crystal, space group, system, experiment, method, remark, result
MoSeTe, P3m1, "neutral Te vacancy (site 1 of 4), 36-atom cell, from the pure elements", -, rev-vdW-DF2, -, ΔEf 2.46 eV
GeSb2SeTe3, -, sheet, -, PBEsol, doubtful, conduction band minimum below the vacuum level 5.00 eV
ordered PdSn0.5Ge0.5(100), #31, 5.4 Å slab, -, PBE, -, vacuum work function 4.30 eV
ordered ZrSn0.5Ge0.5SiN4, #6, -, -, PBE, -, average volume per atom 13.9 Å^3/atom
Li2MnO2, #164, -, "a = 3.195, c = 5.303 Å (diffraction)", PBEsol, -, length of lattice vector a 3.169 Å; c-axis length 5.234 Å; ρ 3.678 g/cm³; mean nearest-neighbour distance 1.997 Å; shortest interatomic distance 1.937 Å
LaYV2O8(100), #119, 7.3 Å slab, -, PET-MAD-S 1.6 (machine-learned potential), -, surface energy σ 0.55 J/m2
ordered LuTa0.5Nb0.5O4, #3, -, -, PBE, -, direction-averaged hole mass mh (harmonic mean) 1.918 m_0; mixing enthalpy with respect to P2/c LuTaO4 and P2/c LuNbO4 3.245 meV/atom
In3P2As(010), #44, 19.2 Å slab, -, PET-MAD-S 1.6+D3(BJ) (machine-learned potential), -, surface energy σ 0.86 J/m2